HoCsSe2 (R-3m) was studied in r2SCAN meta-GGA, where its volume equals 32.4 Å³/atom.
A-type La$_2$O$_3$ was studied in DFT-LDA, where its volume equals 15.6 Å³/atom. In experiments on La2O3 (Ia-3), the volume is 18.62 Å³/atom (diffraction).
NiPtPd$_4$Au$_2$ (I4/mmm, tetragonal) was studied in PET-OMat-S (machine-learned potential), where its volume equals 15.5 Å³/atom.
Within HSE06 hybrid DFT, Cu$_2$NiSn (P4/mmm, tetragonal) (-4.5% [110] uniaxial strain) is found to have a volume of 13.4 Å³/atom. As measured, unstrained Cu2NiSn (Fm-3m) has a volume of 13.26 Å³/atom (diffraction).
Within optB88-vdW, C$_6$H$_6$IP (P2$_1$/m, monoclinic) (-1.6% [010] uniaxial strain) is found to have a volume of 12.7 Å³/atom.
Within r2SCAN meta-GGA, Zr$_4$MoGa$_3$ (I4/mcm, tetragonal) is found to have a volume of 18.7 Å³/atom.
Pu$_2$O$_2$S (P$\bar{3}$m1, trigonal) was studied in HSE12s, where its volume equals 18.3 Å³/atom. In the lab, Pu2O2S (P-3m1) shows a volume of 18.13 Å³/atom (diffraction).
Within GFN1-xTB (tight binding), ordered Zr$_{0.75}$Ti$_{0.25}$Se$_2$ (Cmmm, orthorhombic) (-1.5% [010] uniaxial strain) is found to have a volume of 24.2 Å³/atom.
WAs (Cmcm, orthorhombic) ((001) biaxial strain, ε = +3%) was studied in r2SCAN meta-GGA, where its volume equals 16.2 Å³/atom.
ordered EuS$_{0.5}$Te$_{0.5}$ (Pmc2$_1$, orthorhombic) was studied in DFT (PBEsol), where its volume equals 30.4 Å³/atom.
Within Stillinger-Weber (force field), Hg$_4$Zn$_2$S$_3$Te$_3$ (P3m1, trigonal) is found to have a volume of 27.4 Å³/atom.
Within r2SCAN meta-GGA, Lu$_4$FeCd$_3$ (P4/mmm, tetragonal) is found to have a volume of 22.2 Å³/atom.